Calculated properties

Q: What does HSE06+D3(BJ) give for TaMoS3Te (P3m1, no. 156)?
A: The formation energy is -0.89 eV per atom.

Q: What does PBEsol give for Mg3ZnSn2O8 (P-3m1, no. 164)?
A: The formation energy is -1.92 eV per atom.

In the lab, Sr2PbO4 (Pbam) shows a formation enthalpy of -1565 kJ/mol (powder, 298.15 K, isoperibol solution calorimetry in 6M HCl).
Q: What does SevenNet-0 (machine-learned potential) give for Sr2PbO4 (Cmce)?
A: The formation energy is -2.06 eV per atom.

Q: What does r2SCAN give for Pb4Zn2S3Se3 (C2/m, no. 12)?
A: The formation energy is -0.62 eV per atom.

Task: estimate the SCAN+rVV10 result for Al3Ga2P3Se3 (Pmm2, no. 25).
Answer: formation energy -0.72 eV per atom

Q: What does r2SCAN give for Ca2TeCl2 (P-3m1, no. 164)?
A: The formation energy is -2.37 eV per atom.

Q: What does HSE06 give for Ir3WO8 (Immm)?
A: The formation energy is -1.12 eV per atom.

Q: What does HSE06 give for Ga5Si (P-62m, no. 189)?
A: The formation energy is 0.21 eV per atom.

Task: estimate the r2SCAN result for WMo3C4 (P-6m2, no. 187).
Answer: formation energy -0.22 eV per atom

Task: estimate the HSE06 result for TiV2RuN4 (P-3m1, no. 164).
Answer: formation energy -0.85 eV per atom

Q: What does LDA give for Cd2Be4SOTe4 (C2, no. 5) (remark: doubtful: it includes the strain energy of another functional's geometry)?
A: The formation energy is -0.57 eV per atom.

Q: What does PET-MAD-S 1.6 (machine-learned potential) give for MgCdPb2P4 (I-4)?
A: The formation energy is -0.10 eV per atom.

Task: estimate the PET-OMat-S+D3(BJ) (machine-learned potential) result for BaAg2HfSe4 (I222, no. 23).
Answer: formation energy -0.98 eV per atom

Q: What does WC give for Y4SiGe3 (Cm, no. 8) (remark: doubtful: it includes the strain energy of another functional's geometry)?
A: The formation energy is -0.97 eV per atom.

Q: What does HSE06+D3(BJ) give for MgAl2F8 (C2/m, no. 12)?
A: The formation energy is -3.60 eV per atom.

Task: estimate the r2SCAN result for TiZnSb (P4/nmm, no. 129).
Answer: formation energy -0.17 eV per atom

Task: estimate the r2SCAN result for BaTiV2O8 (P-3m1, no. 164).
Answer: formation energy -3.01 eV per atom

Q: What does r2SCAN give for TiNiRu5 (P4/mmm, no. 123)?
A: The formation energy is 0.22 eV per atom.

Task: estimate the HSE06 result for MgBeSn2As4 (I-4, no. 82).
Answer: formation energy -0.31 eV per atom

Q: What does HSE06 give for CaMg2Se3 (Immm, no. 71)?
A: The formation energy is -1.64 eV per atom.

Task: estimate the r2SCAN result for In3P2As (P3m1, no. 156).
Answer: formation energy -0.37 eV per atom

Q: What does r2SCAN+D4 give for AgAuCuSbSe4 (I-4, no. 82)?
A: The formation energy is -0.08 eV per atom.

Q: What does MACE-MPA-0 (machine-learned potential) give for BaMgGa (P4/nmm, no. 129)?
A: The formation energy is -0.32 eV per atom.

Task: estimate the LDA result for ScTi (P-3m1, no. 164) (superlattice with 4/4 periodicity) (remark: doubtful).
Answer: formation energy 0.07 eV per atom